First-principles data

CoPt8 intermetallic (I4/mmm), -0.75% biaxial strain in the (001) plane
functional: DFT (PBEsol)
theoretical energy gap: 0.0 eV

NaSrBi (F-43m)
functional: TM
atomic volume: 38 Å^3/atom

SrAl2B2O7 (R32)
functional: DFT (PBEsol)
atomic volume: 14 Å^3/atom
expt.: volume = 13.84 Å³/atom (diffraction)

YLi5F8 (yttrium lithium fluoride) (I-4m2)
functional: MN12-SX
theoretical energy gap: 9.8 eV

LaWN3 (lanthanum tungsten nitride) (Cmcm)
functional: DFT (r2SCAN)
E_form: -1.1 eV atom⁻¹

cubic inverse perovskite Ba3SnN
functional: DFT (r2SCAN)
lattice parameter a: 5.535 Å
calculated density: 5.335 g/cc
average nearest-neighbor distance: 2.997 Å

CaMg2S3 (calcium magnesium sulfide) (Immm)
functional: hybrid DFT (HSE06)
theoretical energy gap: 4.1 eV

Na4CsI5 (sodium cesium iodide) (Immm)
functional: DFT (r2SCAN)
lowest Γ-point phonon frequency excluding acoustic modes (imaginary reported as negative): -25.15 cm-1

Ag3Al intermetallic (P63/mmc)
functional: DFT (PBEsol)
E_form: -0.1 eV atom⁻¹

Hf3VN4 (Pmm2)
functional: DFT (PBEsol)
remark: without LO-TO splitting
highest optical phonon frequency at Γ: 699 cm-1

Ru3PtCu2Al6 intermetallic (I4mm)
functional: DFT (r2SCAN)
atomic volume: 13 Å^3/atom

B4AsP3 (Cm)
functional: hybrid DFT (HSE06)
atomic volume: 12 Å^3/atom

Rb2TlInO4 (rubidium thallium indium oxide) (P2/m), -1% biaxial strain in the (010) plane
functional: hybrid DFT (HSE06)
theoretical lowest direct bandgap: 2.744 eV

Si5C3Ge2 (I-4m2), -0.8% biaxial strain in the (001) plane
functional: r2SCAN-L
theoretical energy gap: 0.0 eV

TaNb intermetallic (Cmme), on the lattice of TaW
functional: DFT (PBEsol)
bulk resistivity at room temperature: 15 micro-ohm cm
expt.: unstrained Nb0.5Ta0.5 (alloy, Im-3m): resistivity = 16.66 μΩ cm (300 K, drawn wire)

PtRh3 intermetallic (Cmmm)
functional: DFT (r2SCAN)
polycrystalline transverse sound velocity: 3.088 km/s
Debye temperature (elastic): 423.6 K